We ran GGA-PBE on ferric arsenate (FeAsO4) in I-4, No. 82 and found that its maximum local magnetic moment is 3.57 Bohr magnetons, its saturation magnetisation μ_0M_s is 0.00 T and its energy of the lowest non-ferromagnetic order relative to the ferromagnetic state is -43.1 meV per magnetic atom. As measured, FeAsO4 (P21/c) has an ordered moment of 4.01 μB (for Fe, 4.2 K, time-of-flight neutron powder diffraction).